Calculated properties

Task: estimate the GGA-PBEsol result for Si3 Tc5 (112) [I4/mcm].
Answer: surface energy σ 2.50 J m⁻²

Q: What does DD-r2SCANH with spin-orbit coupling give for Ag2 Ca1 S2 [P-3m1]?
A: The calculated electronic band gap is 2.20 eV.

Task: estimate the HSE06 with spin-orbit coupling where it matters, at 300 K result for Cu2MgSnSe4 [I-4].
Answer: HSE06 hole DOS mass 1.16 m_0

Task: estimate the an estimate of Ce³⁺'s light (PBEsol ΔSCF and a learned potential's force constants, scaled to measurement) result for BaSiN2 [Cmce].
Answer: predicted energy of the 5d–4f luminescence of Ce³⁺ 2.98 eV

Q: What does r2SCAN0 give for beta-MgMoO4 [C2/m]?
A: The V/N is 13.1 Å³/atom.
As measured, it has a volume of 13.23 Å³/atom (293 K, diffraction).

Task: estimate the r²SCAN result for ordered Mg0.8Hg0.2S [I4/m].
Answer: shear modulus 46 GPa and E-modulus 116 GPa

Q: What does r2SCAN+rVV10 give for Ga1 Sb3 Zr2 [P-4m2]?
A: The shear modulus is 70 GPa and the E-modulus is 171 GPa.

Q: What does r2SCAN+U give for Na2Ni3O5 [P-1]?
A: The magnetization M is 0.00 μ_B/atom.

Task: estimate the HSE result for MgBeSn2P4 [I-4].
Answer: V/N 22.2 Å³/atom

Q: What does r²SCAN give for H1 La1 O3 Si1 (10-10) [P-62c]?
A: The surface energy σ is 0.97 J m⁻².

Q: What does r²SCAN give for Ce1 Mg2 Rh1 (111) [Cmcm] (remark: perhaps lowered by a distortion)?
A: The surface energy σ is 1.02 J m⁻².

Task: estimate the r²SCAN result for Co5 Sc4 Ti1 [P4/mmm].
Answer: E_form of the lowest-energy stoichiometric antisite pair -0.08 eV